YCu3S3 (space group R-3) by HSE06 -> computed band gap 2.21 eV [observed: YCu3S3 (trigonal, P-3): band gap 1.78 eV (conductivity)]
CuBS2 (space group I-42d) by r2SCANh -> computed band gap 2.60 eV [observed: optical gap 3.61 eV (at an unstated temperature, by diffuse reflectance, on a powder)]
PbAs2O6 (space group P-31m) by HSE06 -> computed band gap 3.86 eV
K8Pb3ZnCl16 (space group C2/m) by DD-r2SCANH with spin-orbit coupling -> computed band gap 5.60 eV
zircon-type YVO4 by HSE06 -> computed band gap 4.49 eV [observed: band gap 3.7 eV (phosphor host, Eu activated)]
copper magnesium niobium oxide CuMg2Nb2O8 (space group C2/c) by HSE06 -> computed band gap 3.87 eV
Ca3CuZr4(AsO4)8 (space group Fmm2) by B3LYP -> computed band gap 3.83 eV
cesium palladium arsenide Cs2PdAs2 (space group Cmcm) by r2SCANh -> computed band gap 1.54 eV
Ca-Mg-Mn-Bi compound Ca16Mg7MnBi16 (space group P1) by HSE06 -> computed band gap 0.73 eV
lanthanum niobium oxide LaNb3O9 (space group C2/m) by HSE06 -> computed band gap 3.33 eV [observed: LaNb3O9 (perovskite): band gap 3.22 eV]
calcium ruthenium boride CaRu2B2 (space group I4/mmm) by HSE06 -> computed band gap 0.00 eV
cadmium tin sulfide Cd2SnS4 (space group I-42m) by r2SCAN -> computed band gap 2.08 eV
LaLu15O16Se8 (space group Cm) by r2SCANh -> computed band gap 3.08 eV
Ni-Ga compound Ni13Ga9 (space group C2/m) by r2SCAN -> computed band gap 0.00 eV
chalcopyrite AgAlS2 (space group I-42d) by an optimally tuned hybrid with spin-orbit coupling -> computed band gap 3.86 eV [observed: band gap 3.13 eV (single crystal, room-temperature gap)]
barium molybdenum oxide Ba3Mo2O8 (space group C2/c) by r2SCAN -> computed band gap 0.84 eV
BaPdHf7O16 (space group P1) by r2SCAN0 -> computed band gap 4.01 eV
Ca7Zr8Sn(BO3)16 (space group R-3) by PBE0 -> computed band gap 5.42 eV
Ag2HgGeTe2S2 (space group Fmm2) by HSE06 -> computed band gap 0.40 eV
Ca4TiSn3Si4O20 (space group P-1) by HSE06 -> computed band gap 5.19 eV
Sr16MnCr7Sb8O48 (space group I4/m) by HSE06 -> computed band gap 2.58 eV
ordered MgSe0.875S0.125 (space group F-43m) by HSE06 -> computed band gap 3.64 eV
zinc manganese oxide Zn3Mn9O16 (space group P-4m2) by HSE06 -> computed band gap 2.81 eV
Ge3TeSe2 (space group P3m1) by r2SCAN+D4 -> computed band gap 0.51 eV
Ti-W-Os compound Ti8W2Os (space group C2/m), without spin polarization by r2SCAN -> computed band gap 0.00 eV
Cu2ZnSiTe2Se2 (space group P1) by HSE06+D3 -> computed band gap 1.89 eV
SrTeO4 (space group Pbcn) by DD-r2SCANH with spin-orbit coupling -> computed band gap 6.08 eV
ScInS3 (space group Cmc21) by HSE06 -> computed band gap 2.98 eV
YBi2O4Br (space group P4/mmm) by HSE06 -> computed band gap 2.29 eV
scandium hafnium nitride ScHf5N5 (space group C2/m) by r2SCAN+rVV10 -> computed band gap 0.00 eV
CaCdSe2 (space group P-4m2) by r2SCAN+rVV10 -> computed band gap 2.03 eV
ScTaOs2 (space group Fm-3m) by r2SCAN -> computed band gap 0.00 eV